Simulation summary

Formula, Space group, Theory, Result, measured
Heusler AlHfNi2, Fm-3m, r2SCAN+rVV10, unit cell dimension a 6.025 Å, a = 6.081 Å (Cu2MnAl type)
scheelite-type strontium molybdate(VI), I41/a, HSE06, unit cell dimension a 5.423 Å; c 12.062 Å, "a = 5.403, c = 12.041 Å (powder XRD)"
Bi2I4O13, P212121, GGA-PBE, unit cell dimension a 5.934 Å; cell length b 12.524 Å; c 17.234 Å, "a = 5.683, b = 12.394, c = 16.849 Å (163 K, diffraction, on the paper's own axes)"
B3KO9Zn4, P2/c, rVV10, unit cell dimension a 6.952 Å; cell length b 5.049 Å; c 12.511 Å; crystallographic angle β 92.48 degrees, -